V2WO8 in Cm
functional: r2SCAN+rVV10
density: 4.90 g/cm³
energy above competing phases: 27 meV/atom
cohesive energy: 6.15 eV/atom

orthorhombic Al₅CoTe₃O₁₈ in Cmm2, temperature: 300
functional: r²SCAN
lattice thermal conductivity along c at 300 K by the Boltzmann equation in r2SCAN: 29.26 W/(m K)

monoclinic GeSi₂O₆ in C2
functional: r2SCAN, of the electrons alone, at long wavelengths
birefringence: 0.018
refractive index: 1.595

cubic tantalum zinc nitride Ta₃Zn₃N in Fd-3m, (3 3 1)-oriented surface
functional: r²SCAN
surface energy: 2.45 J/m²

wurtzite AlSb, temperature: 300, bands: hse06, carriers: holes, doping: 19
functional: perturbation theory (r2SCAN)
electronic permittivity, as AMSET was given it: 10.0

tetragonal magnesium palladium phosphide Mg₃PdP₂ in P-4m2, (2 0 1)-oriented surface
functional: r²SCAN
remark: may be polar
surface energy: 0.69 J/m²

tetragonal tantalum vanadium oxide TaVO₄ in I4₁md
functional: r2SCAN+U
lead of parallel spins over the best other order: -18 meV per magnetic atom

rhombohedral potassium sodium aluminum fluoride KNa₁₁Al₄F₂₄ in R3, (0001)-oriented surface
functional: r²SCAN
surface energy: 0.49 J/m²

tetragonal silver manganese oxide AgMnO₄ in I4₁/a
functional: r²SCAN
volume: 12.2 Å³ per atom
measured: AgMnO4 (P21/c): volume = 13.95 Å³/atom (diffraction)

orthorhombic yttrium hafnium sulfide Y₂HfS₅ in Pnma, (0 0 1)-oriented surface
functional: r2SCAN+rVV10
surface energy: 0.70 J/m²

trigonal lead mercury selenide PbHgSe₂ in P3m1
functional: DD-r2SCANH with spin-orbit coupling
excess of the least direct gap over the band gap by DD-r2SCANH: 0.07 eV

CaPbSe2 in P4/mmm
functional: r2SCAN+rVV10
volume: 27.6 Å³ per atom